Calculated properties

Compound; Space group; Method; Calculated band gap [eV]; measured
B1 C1 Li1; P63/mmc; HSE06; 1.6; -
pre-perovskite PbTiO3; I4/m; HSE06; 3.5; -
H1 Na1 Pd1; P4/mmm; r²SCAN; 0.0; -
elpasolite Cs2NaInF6; -; DD-r2SCANH with spin-orbit coupling; 11.1; -
C1 Li1 Nb2 S2; P-3m1; r²SCAN; 0.0; -
tetragonal KN3; -; HSE06; 5.6; -
Ba1 Ir1 Th1; Cmcm; r2SCAN+rVV10; 0.0; -
layered perovskite RbLaNb2O7; Imma; r²SCAN; 2.4; -
Bi1 F5 Rb2; Cmcm; HSE06; 6.6; -
Ce4 H7 N7; Cm; HSE06; 2.6; -
PbSiF8; C2/m; HSE06+D3; 4.9; -
wurtzite InN; P63mc; HSE06; 0.7; band gap 0.7 eV (photoluminescence)
Be1 Te1 Zr1; I4/mmm; r²SCAN; 0.0; -
VMo3S7; R3; r²SCAN; 0.1; -
Th2Ir; P6/mmm; r2SCAN+rVV10; 0.0; -
Ce1 H2 O6 P2; P-3m1; HSE06; 3.2; -
N1 O2 Sc1 Zn2; R-3m; HSE06+D3; 2.0; -
orthorhombic perovskite ScAlO3; -; PBEsol; 4.7; -
At1 Cu1 Kr1; P4/nmm; DD-r2SCANH with spin-orbit coupling; 2.8; -
F6 Hg1 Sn1; R-3; HSE06; 4.5; -
MgScAlO4; P2/m; r²SCAN; 4.8; -
Nb1 Te4 Zr4; I4/m; r²SCAN; 0.0; -
Be2 Mg1 O3; Cmc21; r²SCAN; 6.2; -
Cd2 O3 Rb2; P21/c; HSE06; 2.0; -